Calculated properties

α-ThSi₂ was studied in r2SCAN, where its cell volume per atom equals 20.5 Å3/atom. Measurements on it find a volume of 20.35 Å³/atom (diffraction).
Within r2SCAN, Ba2LaNbO5(O2) (Fmm2) (no spin) is found to have a cell volume per atom of 15.5 Å3/atom.
orthorhombic SmCaSi₂ (Pmmn) was studied in r2SCAN, where its cell volume per atom equals 23.4 Å3/atom.
1T-TiLiS₂ (P-3m1) was studied in PBE, where its cell volume per atom equals 15.9 Å3/atom. In the lab, it shows a volume of 16.03 Å³/atom (diffraction).
monoclinic EuO₂H was studied in r2SCAN, where its cell volume per atom equals 11.8 Å3/atom.
hexagonal HgAs₂O₃ (P6/mmm) was studied in r2SCAN+rVV10, where its cell volume per atom equals 21.6 Å3/atom.
Within r2SCAN+rVV10, hexagonal RbC₂ (P6₃/mmc) is found to have a cell volume per atom of 25.8 Å3/atom.
Within r2SCAN, orthorhombic NiErB₄ (Pbam) is found to have a cell volume per atom of 9.4 Å3/atom. Experiment gives NiErB4 (I4/mmm) a volume of 9.97 Å³/atom (diffraction).
gamma-Ca₂SiO₄ was studied in r2SCAN, where its cell volume per atom equals 13.7 Å3/atom. Experimentally, it has a volume of 14.02 Å³/atom (diffraction).
Within r2SCAN, SrSc4Au4 (P4/nmm) is found to have a cell volume per atom of 22.4 Å3/atom.
FeSi-type ZrSb was studied in r2SCAN, where its cell volume per atom equals 22.8 Å3/atom.
rocksalt CeS was studied in PBE, where its cell volume per atom equals 23.0 Å3/atom. Experimentally, CeS (Fm-3m) has a volume of 24.11 Å³/atom (diffraction).
monoclinic Nb₂MoO₁₃Se₂ (C2) was studied in HSE06+D3, where its cell volume per atom equals 14.0 Å3/atom.
cubic SnFeRh₂ (Fm-3m) was studied in r2SCAN, where its cell volume per atom equals 15.0 Å3/atom.
Within r2SCAN, KLiBi2O6 (R3) is found to have a cell volume per atom of 17.0 Å3/atom.
Within PBE, tetragonal Rh₂CsSbAs (I4mm) is found to have a cell volume per atom of 26.6 Å3/atom.
Within r2SCAN, orthorhombic Ca₃Sb₂ (Pnma) is found to have a cell volume per atom of 32.5 Å3/atom.
Within r2SCAN, K5NO4(NO3)2 (Imm2) is found to have a cell volume per atom of 14.6 Å3/atom.
Within r2SCAN, KTlZn2F6 (Fm-3m) is found to have a cell volume per atom of 13.6 Å3/atom.
tetragonal SnCdSrS₄ (I-4) was studied in r2SCAN+rVV10, where its cell volume per atom equals 25.7 Å3/atom.
orthorhombic NiGe (Pnma) was studied in r2SCAN, where its cell volume per atom equals 13.3 Å3/atom. Experiment gives it a volume of 13.40 Å³/atom (diffraction).
Within r2SCAN, LiInSiO4 (Pnma) is found to have a cell volume per atom of 11.0 Å3/atom. As measured, LiInSiO4 (Pnma) has a volume of 11.02 Å³/atom (293 K, diffraction).
tetragonal KBBr₄ (P4/nbm) was studied in r2SCAN, where its cell volume per atom equals 31.9 Å3/atom.
Y3Al4C5 (P3m1) was studied in r2SCAN, where its cell volume per atom equals 14.2 Å3/atom.